Computed values

| crystal | symmetry | system | functional | result | measured |
|---|---|---|---|---|---|
| Ir1 Pd2 Pt1 Si4 | Pm | substitutional Cd on the Pd site (next to 2 Pd, 2 Pt and 6 Si), 25% Cd doping | r2SCAN | cell length a 5.606 Å; unit cell dimension b 3.598 Å; cell length c 6.048 Å; average of the 10 shortest interatomic distances from the doping site 2.768 Å; ΔV/V (per-atom volumes) 3.646 % | - |
| Ag2 Sr1 | Imma | - | r2SCAN | cell length a 4.817 Å; unit cell dimension b 7.714 Å; cell length c 8.256 Å | a = 4.817, b = 7.71, c = 8.263 Å (diffraction, on the paper's own axes) |